DFT-PBEsol predicts that AuLi₂Ge (F4̄3m) has a lattice constant a of 6.145 Å, a density of 8.114 g/cm³ and a mean distance to the nearest neighbour of 2.661 Å. As measured, it has a = 6.17 Å (diffraction). DFT-PBEsol gives LuScO₃ (P3m1) (-2% uniaxial strain along [1-100]) a lattice constant a of 3.418 Å, a lattice constant c of 5.607 Å, a density of 7.696 g/cm³, a mean distance to the nearest neighbour of 2.124 Å, a shortest distance from Sc to its first shell of neighbours of 2.041 Å and a longest distance from Sc to its first shell of neighbours of 2.101 Å. PBE+U gives IrRuEuP₂ (P3₂21) a lattice constant a of 6.723 Å and a lattice constant c of 7.049 Å. rev-vdW-DF2 gives SnGe₄S₃Te₂ (R3m) (-3% uniaxial strain along [1-100]) a lattice constant a of 3.948 Å, a lattice constant c of 52.19 Å, a density of 5.278 g/cm³, a mean distance to the nearest neighbour of 2.664 Å, a shortest distance from Te to its first shell of neighbours of 2.779 Å and a longest distance from Te to its first shell of neighbours of 3.207 Å. DFT-r2SCAN gives Ba2LaSbO6 (R-3) a lattice constant a of 6.136 Å, a lattice constant c of 14.85 Å, a density of 6.498 g/cm³, a mean distance to the nearest neighbour of 2.192 Å, a shortest distance from La to its first shell of neighbours of 2.362 Å and a longest distance from La to its first shell of neighbours of 2.362 Å. DFT-PBEsol gives Ni₆VNb (C2/m) (-1% uniaxial strain along [001]) a lattice constant a of 8.076 Å, a lattice constant b of 3.553 Å, a lattice constant c of 6.995 Å, a density of 9.100 g/cm³, a mean distance to the nearest neighbour of 2.466 Å and a shortest distance from Nb to its first shell of neighbours of 2.540 Å. DFT-PBE predicts that Zr2HfO6 (P-3m1) has a lattice constant a of 3.613 Å, a lattice constant c of 8.851 Å, a density of 7.583 g/cm³, a mean distance to the nearest neighbour of 2.209 Å, a shortest distance from O to its first shell of neighbours of 2.202 Å and a longest distance from O to its first shell of neighbours of 2.220 Å. DFT-r2SCAN gives Cd₆SeSTe₄ (P3) (-1.2% uniaxial strain along [1-100]) a lattice constant a of 7.740 Å, a lattice constant c of 7.394 Å, a density of 5.561 g/cm³, a mean distance to the nearest neighbour of 2.685 Å, a shortest distance from S to its first shell of neighbours of 2.553 Å and a longest distance from S to its first shell of neighbours of 2.595 Å. DFT-PBE predicts that NbWO4 (Cmmm) has a lattice constant a of 7.035 Å, a lattice constant b of 7.101 Å, a lattice constant c of 2.799 Å, a density of 8.095 g/cm³, a mean distance to the nearest neighbour of 2.009 Å and a shortest distance from W to its first shell of neighbours of 1.973 Å. rVV10 gives Ga₂NP (P3̄m1) (at 4.5 GPa) a lattice constant a of 3.230 Å, a lattice constant c of 14.63 Å, a density of 4.634 g/cm³, a mean distance to the nearest neighbour of 2.139 Å, a shortest distance from N to its first shell of neighbours of 1.865 Å and a longest distance from N to its first shell of neighbours of 1.865 Å. DFT-PBEsol gives SnCu₃Ag₃Sb (Pmm2) a lattice constant a of 4.460 Å, a lattice constant b of 5.796 Å, a lattice constant c of 5.074 Å, a density of 9.556 g/cm³, a mean distance to the nearest neighbour of 2.759 Å and a shortest distance from Ag to its first shell of neighbours of 2.745 Å. PBE+U predicts that FeBa₂As₂O₈ (C2/m) has a lattice constant a of 12.53 Å, a lattice constant b of 5.486 Å, a lattice constant c of 7.179 Å and a β of the conventional cell of 106.5 °. DFT-PBE gives PdPtCo₂ (P4mm) (-2.4% biaxial strain in the (110) plane) a lattice constant a of 2.683 Å, a lattice constant c of 21.92 Å, a density of 13.26 g/cm³, a mean distance to the nearest neighbour of 2.596 Å, a shortest distance from Pd to its first shell of neighbours of 2.590 Å and a longest distance from Pd to its first shell of neighbours of 2.683 Å. DFT-PBE gives BiIn₂Al₂As₂Sb (Pmm2) a lattice constant a of 4.443 Å, a lattice constant b of 8.748 Å, a lattice constant c of 6.259 Å, a density of 5.216 g/cm³, a mean distance to the nearest neighbour of 2.633 Å and a shortest distance from Al to its first shell of neighbours of 2.555 Å. DFT-PBEsol gives AgHfGe (I4/mmm) a lattice constant a of 3.843 Å, a lattice constant c of 14.26 Å, a density of 11.32 g/cm³ and a mean distance to the nearest neighbour of 2.689 Å. DFT (LDA) predicts that θ-alumina (+0.8% uniaxial strain along [010]) has a lattice constant a of 11.67 Å, a lattice constant b of 2.923 Å, a lattice constant c of 5.600 Å, a density of 3.657 g/cm³, a mean distance to the nearest neighbour of 1.780 Å and a shortest distance from O to its first shell of neighbours of 1.752 Å. In the lab, Al2O3 (C2/m) shows a = 11.86, c = 5.63 Å (powder, X-ray diffraction, on the paper's own axes). In the lab, unstrained Al2O3 (θ, C2/m) shows a density of 3.69 g/cm³. DFT-PBEsol gives SnGe (P63mc) a lattice constant a of 4.311 Å, a lattice constant c of 7.092 Å, a density of 5.567 g/cm³, a mean distance to the nearest neighbour of 2.643 Å, a shortest distance from Sn to its first shell of neighbours of 2.643 Å and a longest distance from Sn to its first shell of neighbours of 2.657 Å. DFT-PBE predicts that cubic rubidium hexaiodostannate has a lattice constant a of 11.87 Å, a density of 4.172 g/cm³ and a mean distance to the nearest neighbour of 3.192 Å. As measured, it has a = 11.6 Å (K2PtCl6 type). DFT-PBEsol gives a two-dimensional crystal of NbSSe a lattice constant a of 3.360 Å, a mean distance to the nearest neighbour of 2.498 Å, a height between the outermost atoms of 3.220 Å, a shortest distance from Nb to its first shell of neighbours of 2.450 Å and a longest distance from Nb to its first shell of neighbours of 2.594 Å. DFT-PBEsol gives PtCoO2 (R-3m) a lattice constant a of 2.807 Å, a lattice constant c of 17.73 Å, a density of 11.77 g/cm³, a mean distance to the nearest neighbour of 1.912 Å, a shortest distance from Co to its first shell of neighbours of 1.887 Å and a longest distance from Co to its first shell of neighbours of 1.887 Å. Experiment gives it a = 2.823, c = 17.808 Å (delafossite, hexagonal setting, powder XRD). DFT-PBEsol predicts that GeSi₃ (Pmn2₁) (-0.75% biaxial strain in the (001) plane) has a lattice constant a of 3.852 Å, a lattice constant b of 7.708 Å, a lattice constant c of 5.510 Å, a density of 3.184 g/cm³, a mean distance to the nearest neighbour of 2.354 Å and a shortest distance from Ge to its first shell of neighbours of 2.383 Å. DFT-PBE predicts that TaTiC₂ (P4/mmm) has a lattice constant a of 3.123 Å, a lattice constant c of 4.400 Å, a density of 9.784 g/cm³ and a mean distance to the nearest neighbour of 2.200 Å. PBE+D3(BJ) gives GaIn₃TeSe₃ (P3m1) (+2.4% biaxial strain in the (0001) plane) a lattice constant a of 4.146 Å, a lattice constant c of 16.26 Å, a density of 5.340 g/cm³, a mean distance to the nearest neighbour of 2.674 Å, a shortest distance from Te to its first shell of neighbours of 2.701 Å and a longest distance from Te to its first shell of neighbours of 2.701 Å. DFT-r2SCAN predicts that KScHf2O6 (Amm2) has a lattice constant a of 8.136 Å, a lattice constant b of 5.659 Å, a lattice constant c of 5.918 Å, a density of 6.546 g/cm³ and a mean distance to the nearest neighbour of 2.085 Å. DFT-PBEsol gives La2NiO4 (Fmmm) a lattice constant a of 5.407 Å, a lattice constant b of 5.411 Å, a lattice constant c of 12.42 Å, a density of 7.323 g/cm³ and a mean distance to the nearest neighbour of 2.111 Å. In the lab, it shows a density of 7.02 g/cm³ (powder, 298 K, from literature cell parameters, X-ray density). DFT-r2SCAN gives Al₂VTi₃C₂ (P3m1) (+2% biaxial strain in the (0001) plane) a lattice constant a of 3.068 Å, a lattice constant c of 13.43 Å, a density of 4.132 g/cm³, a mean distance to the nearest neighbour of 2.277 Å, a shortest distance from Al to its first shell of neighbours of 2.768 Å and a longest distance from Al to its first shell of neighbours of 3.068 Å. DFT-r2SCAN predicts that MoVTaC₂ (R3m) (+1.5% uniaxial strain along [1-100]) has a lattice constant a of 3.079 Å, a lattice constant c of 21.29 Å, a density of 10.11 g/cm³, a mean distance to the nearest neighbour of 2.115 Å, a shortest distance from V to its first shell of neighbours of 2.129 Å and a longest distance from V to its first shell of neighbours of 2.156 Å. DFT-PBEsol predicts that Cd₂SeTe (P3m1) has a lattice constant a of 4.448 Å, a lattice constant c of 7.279 Å, a density of 5.745 g/cm³ and a mean distance to the nearest neighbour of 2.683 Å. DFT-PBEsol gives bismuth phosphate (Cmcm) a lattice constant a of 6.995 Å, a lattice constant b of 6.340 Å, a lattice constant c of 7.186 Å, a density of 6.335 g/cm³, a mean distance to the nearest neighbour of 1.688 Å and a shortest distance from Bi to its first shell of neighbours of 2.400 Å. Experimentally, BiPO4 (P21/m) has a density of 6.323 g/cm³. rev-vdW-DF2 gives SnReSe4 (P-6m2) a lattice constant a of 3.586 Å, a lattice constant c of 12.37 Å, a density of 7.487 g/cm³, a mean distance to the nearest neighbour of 2.649 Å, a shortest distance from Re to its first shell of neighbours of 2.566 Å and a longest distance from Re to its first shell of neighbours of 2.566 Å. DFT-PBE predicts that Pt₃MgN₃F₃ (Pm) (-2% biaxial strain in the (001) plane) has a lattice constant a of 6.207 Å, a lattice constant b of 2.959 Å, a lattice constant c of 7.753 Å, a density of 8.701 g/cm³, a mean distance to the nearest neighbour of 1.914 Å and a shortest distance from Pt to its first shell of neighbours of 1.812 Å. DFT-PBE gives Ge₅Si₃ (P3m1) a lattice constant a of 3.987 Å, a lattice constant c of 13.07 Å, a density of 4.128 g/cm³ and a mean distance to the nearest neighbour of 2.423 Å.